## zinc-blende ZnS (F-43m), at 4.5 GPa
PBEsol results
cell length a: 5.269 Å
mass density: 4.424 g/cc
mean nearest-neighbor separation: 2.282 Å
distance from sulfur to the closest atom in its first coordination shell: 2.282 Å
maximum first-shell bond length around sulfur: 2.282 Å
volume change: -4.941 %
measured: ZnS (cubic, F-43m) at ambient pressure: a = 5.41 Å (300 K); ZnS (zinc blende, F-43m) at ambient pressure: density = 4.1 g/cm³ (average for mineral)

## 2H-tin disulfide (P3̄m1), -2% biaxial strain in the (0001) plane
PBE+D3(BJ) results
cell length a: 3.594 Å
unit-cell parameter c: 5.886 Å
mass density: 4.609 g/cc
mean nearest-neighbor separation: 2.563 Å
distance from sulfur to the closest atom in its first coordination shell: 2.563 Å
maximum first-shell bond length around sulfur: 2.563 Å
measured: unstrained SnS2 (berndtite, P-3m1): density = 4.5 g/cm³ (synthetic); unstrained SnS2 (hexagonal, P-3m1): a = 3.638, c = 5.88 Å

## Au1 Ge1 Li2 (F4̄3m)
PBEsol results
cell length a: 6.145 Å
mass density: 8.114 g/cc
mean nearest-neighbor separation: 2.661 Å
measured: a = 6.17 Å (diffraction)

## β-LiAl (Fd-3m), at 15 GPa
PBEsol results
cell length a: 5.906 Å
mass density: 2.187 g/cc
mean nearest-neighbor separation: 2.557 Å
distance from aluminum to the closest atom in its first coordination shell: 2.557 Å
maximum first-shell bond length around aluminum: 2.557 Å
volume change: -18.38 %
measured: LiAl (cubic, Fd-3m) at ambient pressure: a = 6.373 Å; LiAl (δ, cubic, Fd-3m) at ambient pressure: density = 1.725 g/cm³